compound & space group & system & functional & remark & result & expt. \\
\hline
Hf₄TaC₅ & R3̄m & +2% biaxial strain in the (10-10) plane & PBEsol & - & cell volume per atom 12.3 Å^3/atom & - \\
9R-zinc sulfide & - & - & PBEsol & - & bulk modulus B0 79 GPa & ZnS (β, F-43m): bulk modulus 76.6 GPa \\
Zn₆SeS₂Te₃ & P31m & -1.6% biaxial strain in the (0001) plane & PBEsol & - & cell volume per atom 23.4 Å^3/atom & - \\
ordered NiPS₁.₅Se₁.₅ & R3 & - & r²SCAN+rVV10 & - & cell volume per atom 19.9 Å^3/atom & - \\
ordered Cu₃Sn₀.₅Ge₀.₅ & Pmm2 & - & PET-MAD-S 1.6 (machine-learned potential) & - & cell volume per atom 13.2 Å^3/atom & - \\
TaWB₂ & R3̄m & - & PBEsol & - & density of states within about 0.2 eV of the Fermi energy 0.331 states/eV per atom; Fermi-surface average of vF 5.314 10⁵ m/s & - \\
half-Heusler TiPtGe & F4̄3m & +1% biaxial strain in the (111) plane & RPBE & - & elastic strain energy 2.610 meV/atom; mean in-plane normal stress in the tension-positive convention 2.602 GPa & - \\
Hg₃Sb & Pmmm & at 4 GPa & PBE+D3(BJ) & - & density of states within about 0.2 eV of the Fermi energy 0.424 states/eV per atom; Fermi-surface average of vF 9.382 10⁵ m/s & - \\
ordered AlAs₀.₇₅Sb₀.₂₅ & Cm & - & BLYP & - & computed Eg 1.10 eV & - \\
LiCuO & I4/mmm & - & PBE & - & computed minimum direct energy gap 1.747 eV & - \\
EuOs₄Sb₁₂ & Im3̄ & +1% uniaxial strain along [111] & PBE & - & lattice parameter along the a axis 9.444 Å; mass per unit volume 9.360 g/cm³; mean nearest-neighbour distance 2.707 Å; minimum distance from Sb to its nearest neighbors 2.655 Å; distance from Sb to its farthest first-shell neighbor 3.023 Å; mean strain normal to the load axis -0.320 % & unstrained EuOs4Sb12 (Im-3): a = 9.319 Å (X-ray diffraction) \\
ordered Zr₀.₂₅Ti₀.₇₅O₂ & C222 & -3% uniaxial strain along [001] & PBEsol & - & cell volume per atom 12.0 Å^3/atom & - \\
GeSiCSn & Pmm2 & - & PBEsol & - & density of states within about 0.2 eV of the Fermi energy 0.287 states/eV per atom; Fermi-surface average of vF 7.952 10⁵ m/s & - \\
Mn₂Co₄SiSb & R3̄m & - & LDA & - & density of states within about 0.2 eV of the Fermi energy 0.766 states/eV per atom; maximum site-projected spin moment 2.886 μ_B & - \\
SbP₅As₆ & Cm & - & PBE & - & formation energy per atom 0.06 eV atom⁻¹ & - \\
Tl₆TeO₆ & R3̄ & +0.75% uniaxial strain along [1-100] & PBE & doubtful & direction-averaged hole mass mh (harmonic mean) 0.980 m_0 & - \\
ordered CdSi₀.₇₅Ge₀.₂₅N₂ & P1 & on the lattice of Zn4Si3GeN8 & LAK & - & computed Eg 3.03 eV & - \\
BaMgSn2O6 & P4/mmm & - & MACE-MPA-0 (machine-learned potential) & - & formation energy per atom -1.96 eV atom⁻¹ & - \\
Na₂Ni₃VO₈ & Pc & - & PBE+U & - & formation energy per atom -1.53 eV atom⁻¹ & - \\
ordered Sn₀.₂Si₀.₈C & I4̄m2 & +3% biaxial strain in the (100) plane, other dimensions held & PBEsol & - & elastic strain energy 30.77 meV/atom; mean in-plane normal stress in the tension-positive convention 13.76 GPa & - \\
W₂MoReTe₈ & Pm & - & PBE+D3(BJ) & - & lattice parameter along the a axis 6.295 Å; length of lattice vector b 3.447 Å; unit-cell parameter c 13.61 Å; mass per unit volume 9.433 g/cm³; mean nearest-neighbour distance 2.718 Å; angle β between the conventional lattice vectors a and c 94.98 degrees & - \\
HfMoSi4 & F222 & - & MACE-MPA-0 (machine-learned potential) & - & formation energy per atom -0.40 eV atom⁻¹ & - \\
niobium nitride & P6₃mc & - & PBEsol & - & density of states within about 0.2 eV of the Fermi energy 0.289 states/eV per atom; Fermi-surface average of vF 3.200 10⁵ m/s & - \\
Cu₄Zn & P6̄m2 & +1.8% shear strain between [0001] and [11-20] & vdW-DF-cx & - & density of states within about 0.2 eV of the Fermi energy 0.297 states/eV per atom & - \\
MnVC₂ & P6̄m2 & - & MACE-MPA-0 (machine-learned potential) & - & lowest Γ-point phonon frequency excluding acoustic modes (imaginary reported as negative) 196.6 cm-1 & - \\
ordered W₀.₅Mo₀.₅O₃ & P2₁ & -0.75% uniaxial strain along [010] & PW91 & - & cell volume per atom 14.2 Å^3/atom & - \\
ordered In₀.₅Ga₀.₅S & P6̄m2 & at 0.5 GPa & HSE06 & - & computed Eg 1.95 eV & - \\
zinc-blende beryllium selenide & F4̄3m & - & MACE-MPA-0 (machine-learned potential) & - & bulk modulus B0 86 GPa & bulk modulus 92.2 GPa \\
SrInSi₂ & P4/mmm & at 0.5 GPa & PBE+SOC & - & cell volume per atom 23.0 Å^3/atom & - \\
GeP & - & sheet, -1.2% biaxial strain in its plane & PBEsol & - & elastic strain energy 2.910 meV/atom; mean normal membrane stress (tension positive) -1.225 N/m & - \\
Zn₃S₂Se & Cm & -1.6% uniaxial strain along [100] & r2SCAN & - & direction-averaged hole mass mh (harmonic mean) 0.422 m_0; elastic strain energy 1.561 meV/atom; stress along the uniaxial loading direction (positive for tension) -1.453 GPa & - \\
HfMoN₂ & Pmmn & - & MACE-MPA-0 (machine-learned potential) & without LO-TO splitting & ω_max(Γ) 458 cm-1 & - \\